* SrFe4As12 skutterudite: r2SCAN atomic volume 17 Å^3/atom
* trigonal FrCm(SeO4)2 [P-3]: r2SCAN atomic volume 20 Å^3/atom
* K2PbSnO4 [Pmn21]: r2SCAN atomic volume 20 Å^3/atom
* rhombohedral Cs3Tl3GeBr8 [R-3m]: r2SCAN+rVV10 atomic volume 42 Å^3/atom
* Ta4SiB [P4/mcc]: r2SCAN atomic volume 15 Å^3/atom
* hexagonal Dy3Ni7B2 [P6_3/mmc]: r2SCAN atomic volume 13 Å^3/atom [experiment: volume = 13.33 Å³/atom (diffraction)]
* La2Ni4GaP3 [P-4m2]: r2SCAN atomic volume 16 Å^3/atom
* orthorhombic BaCaGe [Pnma]: r2SCAN atomic volume 33 Å^3/atom
* hexagonal Mg2Ni3Al [P6_3/mmc]: r2SCAN atomic volume 13 Å^3/atom
* Pd3Cu4Ag [I4/mmm]: r2SCAN atomic volume 13 Å^3/atom
* orthorhombic ruthenium tetraboride [Pmmn]: r2SCAN atomic volume 8 Å^3/atom
* tetragonal La2RhIrAs2O2 [P-4m2]: r2SCAN atomic volume 18 Å^3/atom